Relaxed structures from a DFT study of Pd on Ca's site in CaF2 (Fm-3m)

They can include metastable forms and reference structures, such as a clean host or a free molecule. Learned potentials proposed many of the starting structures, and made any amorphous part.

A periodic cell (Ca19F40Pd, charge -2), relaxed in HSE06:
60
Lattice="-2.7192 5.4383 8.1575 8.1575 5.4383 2.7192 -8.1575 5.4383 -2.7192" pbc="T T T"
Pd -7.761 5.911 -2.321
F -6.237 7.339 -0.781
Ca -2.713 2.68 -0.028
Ca -5.433 5.434 -0.005
Ca -2.707 8.191 -0.036
F -4.099 4.057 1.323
F -1.401 4.112 1.303
F 1.259 4.208 1.334
F -4.079 6.787 1.327
F -1.383 6.773 1.305
F -4.16 9.511 1.345
F 4.005 4.089 1.362
F 1.31 6.814 1.355
F 4.003 6.781 1.391
F -6.84 6.719 1.541
F -1.514 9.391 1.482
F 1.514 9.391 1.525
Ca -0.018 2.692 2.704
Ca -2.727 5.428 2.669
Ca 2.654 5.422 2.705
Ca -5.455 8.126 2.701
Ca -0.028 8.194 2.691
Ca -2.707 10.858 2.699
F -9.377 9.392 3.937
F -1.381 4.083 4.003
F -4.084 6.771 4.007
F -1.392 6.779 3.989
F 1.313 4.053 4.084
F 1.308 6.782 4.065
F 3.985 6.768 4.069
F -6.73 9.509 4.065
F -4.05 9.485 4.052
F -1.357 9.514 4.141
F 1.345 9.492 4.148
F -4.051 12.229 4.057
F -1.356 12.216 4.147
F 6.587 6.955 4.248
Ca -0.023 5.421 5.441
Ca -2.72 8.114 5.448
Ca 2.709 8.137 5.429
Ca -5.385 10.858 5.407
Ca -0.014 10.852 5.498
Ca -2.708 13.633 5.456
F -4.222 6.918 6.649
F -1.18 6.949 6.597
F 4.076 9.514 6.721
F -6.625 12.185 6.725
F 1.426 6.765 6.771
F -6.731 9.508 6.77
F -4.048 9.54 6.767
F -1.365 9.535 6.83
F 1.364 9.491 6.832
F -4.006 12.208 6.761
F -1.34 12.208 6.832
F 1.366 12.23 6.879
Ca -2.738 10.892 8.139
Ca -0.009 8.124 8.173
Ca 2.738 10.867 8.191
Ca -0.02 13.629 8.165
F 3.94 9.386 9.367

A periodic cell (Ca19F40Pd, charge -3, net moment 1 μB), relaxed in HSE06:
60
Lattice="-2.7192 5.4383 8.1575 8.1575 5.4383 2.7192 -8.1575 5.4383 -2.7192" pbc="T T T"
Pd -7.507 6.072 -2.051
F -5.679 7.901 -0.212
Ca -5.48 5.545 -0.064
Ca -2.75 2.693 -0.036
Ca -2.777 8.187 -0.048
F -4.146 4.045 1.305
F -1.435 4.14 1.255
F 1.209 4.179 1.3
F 1.302 6.748 1.332
F -1.381 6.794 1.277
F -4.014 6.736 1.375
F 3.993 6.796 1.376
F -1.5 9.409 1.433
F -4.118 9.542 1.363
F -6.879 6.678 1.538
F 1.548 9.279 1.551
Ca -5.456 8.113 2.606
Ca 0.094 2.628 2.679
Ca -2.724 5.385 2.653
Ca 2.631 5.358 2.69
Ca -0.039 8.171 2.67
Ca -2.699 10.86 2.693
F -9.415 9.398 3.943
F -1.388 4.034 3.986
F -1.419 6.744 3.961
F 3.935 6.747 4.043
F -4.102 6.764 4.01
F 1.277 6.783 4.038
F -4.068 9.47 4.021
F -4.058 12.23 4.031
F 1.279 4.108 4.136
F -6.746 9.457 4.052
F -1.385 9.474 4.119
F 1.3 9.48 4.149
F -1.364 12.17 4.162
F 6.493 7.021 4.287
Ca -0.045 5.421 5.44
Ca -2.745 8.102 5.437
Ca 2.674 8.129 5.399
Ca -5.399 10.832 5.365
Ca -2.711 13.606 5.431
Ca -0.037 10.804 5.507
F -1.175 6.98 6.534
F 1.428 6.719 6.737
F -4.22 6.881 6.672
F -6.732 9.524 6.744
F -4.069 9.516 6.731
F 4.064 9.504 6.711
F -6.626 12.177 6.675
F -4.031 12.189 6.726
F 1.347 9.448 6.829
F -1.398 9.535 6.824
F -1.356 12.211 6.822
F 1.355 12.198 6.849
Ca -2.77 10.885 8.112
Ca 2.731 10.862 8.162
Ca -0.017 13.608 8.154
Ca -0.073 8.095 8.288
F 3.946 9.368 9.359
F 1.336 9.606 9.475

A periodic cell (Ca19F40Pd, charge -4), relaxed in HSE06:
60
Lattice="-2.7192 5.4383 8.1575 8.1575 5.4383 2.7192 -8.1575 5.4383 -2.7192" pbc="T T T"
Pd -7.518 6.094 -1.999
Ca -5.524 5.553 -0.102
F -5.593 7.974 -0.126
Ca -2.815 8.189 -0.055
Ca -2.751 2.698 -0.041
F -1.474 4.227 1.176
F -1.384 6.826 1.24
F -4.171 4.034 1.295
F 1.18 4.158 1.318
F 1.273 6.689 1.314
F -4.001 6.719 1.374
F 3.986 6.793 1.365
F -1.537 9.386 1.433
F -4.108 9.564 1.38
F -6.856 6.672 1.565
F 1.776 9.056 1.782
Ca -2.735 5.367 2.628
Ca -5.445 8.115 2.573
Ca 0.094 2.574 2.664
Ca 2.607 5.334 2.679
Ca -0.043 8.185 2.668
Ca -2.664 10.869 2.694
F -1.458 6.727 3.898
F -9.402 9.383 3.912
F -1.398 4.037 3.973
F 3.861 6.718 4.003
F -4.118 6.755 3.997
F 1.234 6.768 4.016
F -6.733 9.427 4.043
F -4.059 9.467 4.008
F -4.027 12.223 4.021
F 1.265 4.109 4.148
F -1.401 9.467 4.123
F 1.253 9.462 4.234
F -1.345 12.14 4.239
F 6.244 7.279 4.531
Ca -0.042 5.417 5.441
Ca -2.742 8.095 5.434
Ca 2.668 8.11 5.378
Ca -5.381 10.828 5.352
Ca -2.704 13.602 5.419
Ca -0.027 10.797 5.531
F -0.987 7.158 6.345
F -4.255 6.89 6.635
F 1.507 6.657 6.695
F -6.651 9.528 6.713
F -4.035 9.515 6.694
F 4.06 9.496 6.7
F -6.618 12.189 6.654
F -4.024 12.183 6.701
F -1.402 9.594 6.842
F -1.352 12.24 6.846
F 1.359 9.425 6.857
F 1.351 12.182 6.862
Ca -2.772 10.894 8.103
Ca 2.722 10.849 8.154
Ca -0.006 13.623 8.163
Ca -0.137 8.058 8.305
F 3.932 9.349 9.341
F 1.331 9.623 9.471

A periodic cell (Ca19F40Pd, charge +4), relaxed in HSE06 with forces of up to 0.27 eV/Å left:
60
Lattice="-2.7192 5.4383 8.1575 8.1575 5.4383 2.7192 -8.1575 5.4383 -2.7192" pbc="T T T"
F -7.038 6.58 -1.582
F -4.265 4.066 -1.311
F -4.265 6.811 -1.311
Ca -2.832 2.852 0.031
Ca -0.013 5.439 -0.001
Ca -2.831 8.026 0.031
Pd -0.014 10.874 0.005
Ca -5.387 5.439 0.144
F -1.15 9.734 1.132
F 1.123 9.737 1.136
F -6.82 6.826 1.229
F -1.363 4.028 1.425
F 1.413 4.028 1.35
F -1.364 6.849 1.426
F 1.413 6.85 1.35
F -3.962 9.49 1.351
F -4.078 4.107 1.462
F -4.078 6.77 1.462
Ca 2.828 5.439 2.704
Ca -5.452 8.157 2.719
Ca 0.017 2.851 2.818
Ca -2.717 5.439 2.841
Ca 0.017 8.027 2.818
Ca -2.877 10.877 2.784
F 7.006 6.578 3.852
F -1.421 9.505 3.905
F 1.338 9.49 3.949
F -1.422 12.25 3.905
F 1.449 4.107 4.064
F 1.448 6.771 4.065
F 4.196 6.826 4.07
F -6.941 9.49 4.087
F -4.194 9.546 4.092
F -4.194 12.209 4.092
F -4.083 6.826 4.209
F -1.324 4.066 4.252
F -1.324 6.811 4.252
F -9.751 9.74 4.305
Ca -2.763 8.291 5.338
Ca -0.029 10.877 5.316
Ca -2.763 13.464 5.339
Ca 0.132 5.439 5.373
Ca 2.706 8.158 5.438
Ca -5.573 10.877 5.454
F -1.382 9.466 6.731
F 1.332 9.545 6.696
F 1.332 12.209 6.696
F -1.382 12.289 6.731
F 1.215 6.826 6.806
F -4.158 9.465 6.807
F -4.158 12.289 6.807
F 4.074 9.49 6.928
F -3.864 6.577 7.021
F -1.597 6.579 7.026
Ca 2.64 10.877 8.012
Ca 0.086 8.29 8.127
Ca 0.086 13.464 8.127
F 1.52 9.505 9.468
F 1.52 12.25 9.468
F 4.295 9.738 9.738

A periodic cell (Ca19F40Pd, charge +1, net moment 1 μB), relaxed in HSE06 with forces of up to 0.20 eV/Å left:
60
Lattice="-2.7192 5.4383 8.1575 8.1575 5.4383 2.7192 -8.1575 5.4383 -2.7192" pbc="T T T"
F -4.181 4.069 -1.349
F -6.589 7.066 -1.158
Ca -2.764 2.759 0.016
Ca 0.001 5.439 0.001
Ca -5.416 5.54 0.04
Ca -2.734 8.111 -0.028
F -1.344 9.502 1.216
F -4.077 4.097 1.334
F 1.183 9.906 1.254
F -1.375 3.986 1.406
F 4.01 4.101 1.373
F 1.334 4.245 1.378
F -4.064 6.803 1.424
F -1.341 6.762 1.382
F 1.397 6.973 1.356
F -4.06 9.509 1.372
F -6.805 6.821 1.453
Ca -2.706 5.424 2.75
Ca 2.752 5.462 2.73
Ca -0.025 8.165 2.713
Ca -2.732 10.825 2.718
Ca 0.079 2.785 2.781
Ca -5.43 8.154 2.752
F 7.153 6.614 3.96
F -1.379 9.501 4.042
F 1.355 9.53 3.981
F -4.118 12.192 4.042
F -1.381 12.233 3.967
F 1.401 4.125 4.117
F -1.339 6.816 4.117
F 1.38 6.818 4.059
F 4.198 6.802 4.08
F -6.914 9.514 4.079
F -4.097 9.499 4.1
F -1.335 4.083 4.191
F -4.072 6.788 4.177
F -9.866 9.701 4.199
Ca 0.014 5.492 5.441
Ca -2.692 8.151 5.447
Ca 2.713 8.163 5.407
Ca -5.469 10.855 5.428
Ca -0.01 10.893 5.41
Ca -2.796 13.533 5.378
F 1.348 9.514 6.736
F 4.088 9.495 6.706
F 1.343 6.808 6.786
F -4.115 9.345 6.802
F -1.377 9.554 6.777
F -4.05 12.071 6.781
F -6.728 12.215 6.785
F 1.36 12.22 6.825
F -1.342 12.33 6.753
F -3.902 6.414 6.905
F -1.374 6.813 6.945
Ca 2.7 10.777 8.12
Ca 0.047 13.558 8.142
Ca 0.017 8.206 8.187
F 3.87 9.249 9.315
F 1.463 12.248 9.508
Pd 5.436 10.874 10.872

A periodic cell (Ca19F40Pd, charge +4), relaxed in DD-RSH-CAM:
60
Lattice="-2.7192 5.4383 8.1575 8.1575 5.4383 2.7192 -8.1575 5.4383 -2.7192" pbc="T T T"
F -7.079 6.541 -1.611
F -4.267 4.064 -1.309
F -4.268 6.813 -1.309
Ca -2.836 2.863 0.03
Ca -0.013 5.439 0
Ca -2.835 8.014 0.03
Ca -5.386 5.439 0.145
F -1.12 9.772 1.091
F 1.08 9.775 1.108
F -6.822 6.826 1.231
F -3.963 9.49 1.348
F -1.368 4.023 1.429
F 1.416 4.023 1.354
F -1.368 6.853 1.429
F 1.416 6.854 1.354
F -4.086 4.109 1.46
F -4.086 6.769 1.46
Ca 2.825 5.439 2.7
Pd 8.145 5.438 2.72
Ca -5.452 8.158 2.719
Ca 0.017 2.863 2.821
Ca -2.713 5.439 2.839
Ca 0.017 8.015 2.822
Ca -2.878 10.877 2.784
F 7.035 6.539 3.811
F -1.423 9.503 3.903
F -1.423 12.252 3.903
F 1.335 9.49 3.95
F 1.446 4.109 4.072
F 1.447 6.769 4.072
F 4.194 6.826 4.068
F -6.94 9.49 4.089
F -4.192 9.547 4.085
F -4.192 12.207 4.085
F -4.081 6.826 4.207
F -1.322 4.064 4.254
F -1.323 6.813 4.254
F -9.78 9.776 4.346
Ca -2.762 8.302 5.335
Ca -0.033 10.877 5.319
Ca -2.763 13.453 5.335
Ca 0.133 5.439 5.373
Ca 2.706 8.158 5.438
Ca -5.571 10.877 5.457
F -1.378 9.462 6.729
F 1.34 9.547 6.697
F 1.34 12.207 6.697
F -1.378 12.293 6.728
F 1.218 6.826 6.809
F -4.161 9.462 6.803
F -4.161 12.292 6.803
F 4.076 9.49 6.926
F -3.824 6.541 7.05
F -1.623 6.544 7.066
Ca 2.64 10.877 8.012
Ca 0.09 8.302 8.128
Ca 0.089 13.453 8.128
F 1.523 9.503 9.467
F 1.522 12.252 9.466
F 4.336 9.774 9.768

A periodic cell (Ca19F40Pd, charge +4), relaxed in DD-RSH-CAM:
60
Lattice="-2.7192 5.4383 8.1575 8.1575 5.4383 2.7192 -8.1575 5.4383 -2.7192" pbc="T T T"
F -4.297 4.06 -1.307
F -4.283 6.811 -1.296
Ca -2.857 2.845 0.03
Ca -0.014 5.438 -0.003
Pd -0.014 10.866 -0.002
Ca -5.418 5.404 0.126
Ca -2.862 7.984 0.053
F 1.183 1.333 0.449
F -6.843 6.788 1.169
F 1.414 4.045 1.338
F 1.478 6.835 1.341
F -4.043 9.51 1.322
F 0.865 9.818 1.278
F -1.386 3.938 1.397
F -4.101 4.1 1.466
F -4.101 6.736 1.451
F -1.316 6.708 1.455
F -1.614 9.231 2.125
Ca 2.839 5.401 2.674
Ca -5.429 8.158 2.692
Ca 0 2.816 2.771
Ca -2.73 5.396 2.81
Ca 0.157 7.948 2.784
Ca -2.952 10.986 2.774
F 7.009 6.276 3.934
F 1.439 4.038 4.035
F -1.433 9.516 3.964
F 1.332 9.454 4
F -1.439 12.256 3.962
F 1.471 6.703 4.084
F 4.14 6.857 4.056
F -6.881 9.467 4.099
F -4.21 9.615 4.067
F -4.182 12.283 4.12
F -1.305 4.074 4.19
F -1.303 6.827 4.228
F -4.075 6.866 4.153
F -9.755 10.008 4.221
Ca 0.209 5.338 5.378
Ca -2.898 8.365 5.369
Ca -0.009 10.933 5.351
Ca -2.745 13.505 5.388
Ca 2.689 8.166 5.463
Ca -5.579 10.919 5.476
F -1.184 7.033 6.104
F -1.423 9.599 6.703
F 1.357 9.587 6.703
F 1.359 12.229 6.69
F 1.296 6.815 6.825
F -4.223 9.477 6.808
F -4.162 12.269 6.817
F -1.358 12.373 6.754
F -3.619 6.472 6.877
F 4.1 9.533 6.987
F -3.926 14.959 7.703
Ca 2.675 10.918 8.028
Ca 0.115 8.335 8.101
Ca 0.106 13.48 8.121
F 1.539 9.509 9.447
F 1.548 12.262 9.459

A periodic cell (Ca19F40Pd, charge +2), relaxed in DD-RSH-CAM with forces of up to 0.33 eV/Å left:
60
Lattice="-2.7192 5.4383 8.1575 8.1575 5.4383 2.7192 -8.1575 5.4383 -2.7192" pbc="T T T"
F -6.973 6.223 -1.512
F -4.222 6.808 -1.365
Ca -2.744 2.793 -0.094
Ca -2.834 8.038 0.008
Ca -5.416 5.303 0.054
F -6.823 6.797 1.241
F -0.841 9.677 1.151
F -4.105 6.745 1.328
F 1.421 3.857 1.358
F -1.333 4.022 1.414
F -4.051 4.061 1.406
F 1.336 6.576 1.356
F 4.004 6.769 1.365
F -1.386 6.858 1.397
F -3.942 9.481 1.354
F 1.657 9.137 1.67
Ca -2.709 5.442 2.747
Ca 2.804 5.415 2.707
Ca -5.458 8.127 2.687
Ca 0.024 2.79 2.784
Ca 0.1 8.065 2.785
Ca -2.83 10.869 2.763
F 6.985 6.641 3.536
F -4.048 6.816 3.938
F -1.417 9.518 3.925
F -1.416 12.258 3.891
F -4.193 9.555 4.04
F 1.422 4.085 4.052
F 1.474 6.759 4.091
F 4.218 6.805 4.079
F -6.937 9.509 4.051
F -4.14 12.229 4.078
F -1.302 4.055 4.239
F -1.301 6.795 4.205
F 1.33 9.498 4.192
F -9.705 9.672 4.597
Ca -2.818 8.249 5.347
Ca -2.741 13.524 5.346
Ca 0.111 5.444 5.369
Ca 2.74 8.188 5.445
Ca -5.523 10.899 5.424
Ca -0.01 10.871 5.384
F -4.376 7.177 6.461
F -1.332 9.457 6.733
F -1.385 12.292 6.718
F 1.332 12.252 6.725
F 1.224 6.833 6.776
F -6.723 9.545 6.766
F 1.386 9.569 6.804
F -4.055 9.739 6.775
F -4.139 12.457 6.773
F 4.104 9.517 6.891
F -1.877 6.64 6.979
Pd -2.715 5.442 8.144
Ca 0.113 8.274 8.123
Ca -2.719 10.875 8.144
Ca 2.698 11.012 8.077
Ca 0.027 13.521 8.225
F 1.504 9.506 9.496
F 4.254 10.092 9.647

A periodic cell (Ca19F40Pd, charge +1, net moment 3 μB), relaxed in DD-RSH-CAM with forces of up to 0.12 eV/Å left:
60
Lattice="-2.7192 5.4383 8.1575 8.1575 5.4383 2.7192 -8.1575 5.4383 -2.7192" pbc="T T T"
F -6.899 6.698 -1.465
F -4.12 4.071 -1.346
F -4.121 6.807 -1.345
Ca -2.723 2.727 0.01
Ca -5.431 5.439 0.012
Ca 0.002 5.441 0.001
Ca -2.722 8.152 0.01
F -6.793 6.805 1.315
F -1.252 9.619 1.259
F 1.259 9.619 1.255
F -4.071 4.082 1.379
F -1.354 4.059 1.382
F 1.383 4.057 1.356
F -4.071 6.795 1.378
F -1.355 6.82 1.382
F 1.383 6.82 1.357
F -4.033 9.512 1.364
Ca 0.01 2.728 2.725
Ca 2.75 5.439 2.721
Pd 8.155 5.435 2.718
Ca -5.436 8.158 2.719
Ca 0.009 8.151 2.724
Ca -2.728 10.876 2.726
Ca -2.721 5.44 2.75
F 6.906 6.699 3.977
F -1.372 9.51 4.037
F 1.365 9.511 4.034
F -1.372 12.245 4.037
F -1.346 4.071 4.122
F 1.38 4.083 4.074
F -4.083 6.805 4.125
F -1.345 6.807 4.122
F 1.38 6.796 4.073
F 4.124 6.805 4.084
F -6.841 9.511 4.076
F -4.097 9.521 4.086
F -4.096 12.233 4.084
F -9.621 9.618 4.181
Ca 0.01 5.44 5.432
Ca -2.726 8.165 5.433
Ca 2.719 8.159 5.441
Ca -5.467 10.88 5.437
Ca 0.004 10.877 5.41
Ca -2.728 13.589 5.435
F 1.315 6.804 6.794
F -4.1 9.497 6.802
F -1.364 9.496 6.777
F 1.355 9.522 6.78
F 4.077 9.512 6.843
F 1.355 12.235 6.78
F -4.1 12.258 6.803
F -1.362 12.258 6.776
F -3.976 6.7 6.904
F -1.465 6.697 6.903
Ca 0.008 8.167 8.147
Ca 2.714 10.876 8.148
Ca 0.004 13.588 8.149
F 1.403 9.509 9.505
F 1.403 12.246 9.504
F 4.182 9.619 9.623

A periodic cell (Ca19F40Pd), relaxed in DD-RSH-CAM:
60
Lattice="-2.7192 5.4383 8.1575 8.1575 5.4383 2.7192 -8.1575 5.4383 -2.7192" pbc="T T T"
F -6.654 6.919 -1.25
Ca -5.466 5.438 -0.022
Ca 0.01 5.438 0.012
Ca -2.731 2.751 0.067
Ca -2.731 8.125 0.067
F 1.374 4.112 1.341
F 1.374 6.764 1.341
F -4.141 9.512 1.341
F -4.081 4.084 1.401
F -1.354 4.122 1.371
F -6.809 6.792 1.404
F -4.081 6.792 1.401
F -1.355 6.755 1.371
F -1.493 9.384 1.449
F 1.503 9.396 1.469
Ca -2.694 10.876 2.631
Ca 0.008 2.67 2.663
Ca -2.711 5.438 2.741
Ca 2.716 5.438 2.702
Ca -5.454 8.155 2.703
Ca 0.008 8.206 2.663
F -1.368 4.068 4.123
F 1.353 4.075 4.054
F -4.091 6.804 4.13
F -1.368 6.807 4.123
F 1.353 6.801 4.054
F 4.016 6.802 4.06
F -9.513 9.513 4.102
F -6.823 9.521 4.061
F -4.095 9.527 4.054
F -1.358 9.543 4.089
F 1.349 9.522 4.123
F -4.095 12.226 4.054
F -1.358 12.209 4.089
F 6.664 6.93 4.169
Ca 0.092 5.438 5.342
Ca 2.703 8.159 5.422
Ca -2.715 8.271 5.356
Ca -5.443 10.876 5.438
Ca 0.001 10.876 5.435
Ca -2.715 13.481 5.356
F -4.077 6.804 6.822
F -1.356 6.8 6.821
F 1.334 6.793 6.78
F -6.734 9.52 6.8
F -4.054 9.508 6.782
F -1.355 9.499 6.789
F 1.349 9.513 6.807
F 4.066 9.51 6.848
F -6.734 12.232 6.8
F -4.054 12.245 6.782
F 1.349 12.239 6.807
F -1.355 12.253 6.789
Pd -2.718 5.438 7.011
Ca 2.622 10.876 8.093
Ca 0.016 8.158 8.224
Ca 0.016 13.595 8.223
F 1.396 9.521 9.514
F 4.08 9.511 9.541
F 1.396 12.232 9.514

A periodic cell (Ca19F40Pd, charge -1, net moment 1 μB), relaxed in DD-RSH-CAM:
60
Lattice="-2.7192 5.4383 8.1575 8.1575 5.4383 2.7192 -8.1575 5.4383 -2.7192" pbc="T T T"
F -4.078 4.087 -1.359
F -6.653 6.975 -1.21
Pd 0.007 0.008 0.007
Ca -2.702 2.704 0.017
Ca 0.008 5.446 0.007
Ca -5.443 5.464 -0.009
Ca -2.715 8.165 0.001
F -4.076 4.084 1.343
F -1.36 4.113 1.333
F -1.35 6.781 1.336
F 4.034 4.098 1.379
F 1.338 4.156 1.377
F -6.792 6.795 1.426
F -4.08 6.808 1.367
F 4.092 6.804 1.374
F 1.367 6.851 1.376
F -4.136 9.532 1.364
F 1.356 9.557 1.358
F -1.511 9.409 1.49
Ca -0.001 2.73 2.73
Ca -2.712 5.444 2.697
Ca 2.699 5.456 2.725
Ca -5.431 8.165 2.736
Ca -0.018 8.19 2.709
Ca -2.711 10.881 2.735
F -9.378 9.406 3.931
F -1.369 4.099 4.025
F -1.372 6.804 4.031
F 1.349 4.084 4.096
F -4.074 6.8 4.092
F 1.342 6.816 4.085
F 4.032 6.799 4.079
F -6.736 9.532 4.093
F -4.045 9.513 4.088
F -1.331 9.528 4.142
F 1.37 9.528 4.08
F -4.053 12.245 4.076
F -1.334 12.233 4.147
F 6.675 6.923 4.241
Ca 0.007 5.449 5.437
Ca 2.727 8.165 5.436
Ca -5.403 10.873 5.447
Ca -2.702 13.6 5.442
Ca -2.686 8.14 5.464
Ca 0.009 10.886 5.476
F -1.193 6.919 6.683
F 4.088 9.533 6.747
F -4.06 6.775 6.814
F 1.432 6.8 6.809
F -4.071 9.48 6.796
F -1.353 9.547 6.835
F 1.376 9.523 6.806
F -6.737 12.231 6.794
F -4.042 12.175 6.795
F -1.344 12.215 6.839
F 1.372 12.247 6.83
Ca 0.011 8.165 8.171
Ca 2.739 10.867 8.182
Ca -0.002 13.625 8.155
F 3.949 9.356 9.383

A periodic cell (Ca19F40Pd, charge -3, net moment 1 μB), relaxed in DD-RSH-CAM:
60
Lattice="-2.7192 5.4383 8.1575 8.1575 5.4383 2.7192 -8.1575 5.4383 -2.7192" pbc="T T T"
Pd -7.531 6.057 -2.076
F -5.7 7.873 -0.234
Ca -5.473 5.537 -0.051
Ca -2.75 2.698 -0.034
Ca -2.788 8.181 -0.048
F -1.44 4.153 1.247
F -4.148 4.048 1.299
F 1.205 4.17 1.304
F 1.292 6.731 1.338
F -1.387 6.793 1.266
F -4.024 6.735 1.368
F 3.986 6.796 1.377
F -4.137 9.539 1.36
F -6.879 6.68 1.542
F -1.536 9.378 1.467
F 1.605 9.235 1.612
Ca -2.725 5.391 2.645
Ca -5.459 8.111 2.603
Ca 0.085 2.643 2.691
Ca 2.628 5.358 2.686
Ca -0.035 8.167 2.676
Ca -2.704 10.863 2.692
F -1.423 6.745 3.944
F -9.38 9.374 3.914
F -1.39 4.039 3.976
F 3.915 6.745 4.042
F -4.103 6.764 3.999
F 1.27 6.777 4.041
F -4.061 9.475 4.022
F -4.048 12.226 4.03
F 1.275 4.103 4.131
F -6.727 9.456 4.053
F -1.386 9.48 4.129
F 1.294 9.478 4.179
F -1.365 12.172 4.178
F 6.454 7.063 4.332
Ca -0.033 5.424 5.44
Ca -2.736 8.109 5.435
Ca 2.675 8.128 5.399
Ca -5.396 10.837 5.372
Ca -2.708 13.601 5.432
Ca -0.036 10.811 5.507
F -1.119 7.03 6.49
F -4.248 6.912 6.637
F 1.453 6.715 6.735
F -6.707 9.522 6.739
F -4.054 9.526 6.724
F 4.066 9.505 6.701
F -6.627 12.178 6.675
F -4.022 12.183 6.721
F 1.349 9.452 6.842
F -1.391 9.556 6.83
F -1.352 12.209 6.833
F 1.357 12.197 6.857
Ca -2.767 10.886 8.116
Ca 2.726 10.859 8.163
Ca -0.015 13.606 8.161
Ca -0.061 8.111 8.284
F 3.921 9.345 9.336
F 1.323 9.604 9.478

A periodic cell (Ca19F40Pd, charge -4), relaxed in DD-RSH-CAM:
60
Lattice="-2.7192 5.4383 8.1575 8.1575 5.4383 2.7192 -8.1575 5.4383 -2.7192" pbc="T T T"
Pd -7.543 6.059 -2.037
Ca -5.513 5.549 -0.09
F -5.598 7.963 -0.131
Ca -2.832 8.184 -0.051
Ca -2.755 2.705 -0.036
F -1.486 4.229 1.166
F -1.388 6.818 1.235
F -4.173 4.041 1.295
F 1.176 4.157 1.332
F 1.265 6.688 1.32
F -4.006 6.719 1.366
F 3.976 6.792 1.368
F -4.129 9.569 1.377
F -1.582 9.345 1.476
F -6.853 6.674 1.571
F 1.81 9.034 1.818
Ca -2.734 5.371 2.625
Ca -5.445 8.116 2.57
Ca 0.093 2.585 2.68
Ca 2.605 5.342 2.682
Ca -0.038 8.18 2.68
Ca -2.671 10.873 2.7
F -1.459 6.733 3.895
F -9.362 9.346 3.87
F -1.397 4.042 3.958
F 3.859 6.723 4.01
F -4.119 6.755 3.981
F 1.234 6.763 4.018
F -6.713 9.421 4.046
F -4.049 9.471 4.008
F -4.021 12.223 4.023
F 1.263 4.105 4.146
F -1.401 9.476 4.137
F 1.252 9.461 4.248
F -1.344 12.146 4.242
F 6.236 7.293 4.549
Ca -0.026 5.425 5.443
Ca -2.733 8.104 5.432
Ca 2.67 8.111 5.377
Ca -5.379 10.83 5.356
Ca -2.704 13.594 5.412
Ca -0.029 10.8 5.53
F -0.946 7.196 6.321
F -4.292 6.927 6.592
F 1.527 6.65 6.687
F -6.639 9.529 6.714
F -4.022 9.526 6.688
F 4.06 9.499 6.694
F -6.616 12.197 6.651
F -4.016 12.175 6.695
F 1.36 9.426 6.866
F -1.391 9.602 6.856
F -1.351 12.231 6.854
F 1.344 12.177 6.867
Ca 2.713 10.848 8.149
Ca -2.772 10.892 8.108
Ca 0 13.62 8.169
Ca -0.13 8.079 8.307
F 3.905 9.326 9.32
F 1.317 9.626 9.475

A periodic cell (Ca19F40Pd, charge +4), relaxed in HSE06:
60
Lattice="-2.7192 5.4383 8.1575 8.1575 5.4383 2.7192 -8.1575 5.4383 -2.7192" pbc="T T T"
F -4.291 4.061 -1.31
F -4.281 6.821 -1.297
Ca -2.845 2.818 0.033
Ca -0.013 5.438 -0.001
Ca -5.424 5.414 0.104
Ca -2.851 7.992 0.083
F 1.183 1.353 0.564
F -6.836 6.797 1.173
F 1.409 4.044 1.317
F 1.476 6.83 1.323
F -4.06 9.511 1.321
F 0.905 9.787 1.275
F -1.393 3.929 1.399
F -4.114 4.083 1.454
F -4.101 6.727 1.458
F -1.313 6.686 1.484
F -1.62 9.225 2.128
Ca 0.001 2.798 2.748
Ca 2.827 5.396 2.66
Pd 8.144 5.434 2.718
Ca 0.173 7.974 2.738
Ca -5.426 8.158 2.693
Ca -2.753 5.358 2.792
Ca -2.954 10.974 2.767
F 6.968 6.309 3.941
F 1.431 4.039 4.023
F -1.418 9.5 3.999
F 1.32 9.47 3.992
F -1.434 12.245 3.962
F 1.454 6.715 4.072
F 4.123 6.847 4.057
F -6.867 9.473 4.099
F -4.198 9.602 4.083
F -4.175 12.279 4.133
F -1.31 4.08 4.192
F -4.064 6.848 4.162
F -1.324 6.831 4.18
F -9.713 9.99 4.217
Ca 0.212 5.345 5.389
Ca -2.916 8.342 5.419
Ca 0.01 10.962 5.365
Ca -2.745 13.521 5.41
Ca 2.683 8.161 5.462
Ca -5.572 10.922 5.493
F -1.15 7.063 6.064
F -1.428 9.626 6.675
F 1.356 9.592 6.697
F 1.371 12.238 6.701
F 1.316 6.81 6.83
F -4.222 9.485 6.831
F -4.154 12.271 6.839
F -1.352 12.385 6.755
F -3.656 6.519 6.883
F 4.091 9.522 6.983
F -3.928 14.952 7.592
Ca 0.103 8.323 8.069
Ca 2.678 10.905 8.051
Ca 0.098 13.502 8.121
F 1.535 9.496 9.45
F 1.544 12.257 9.465
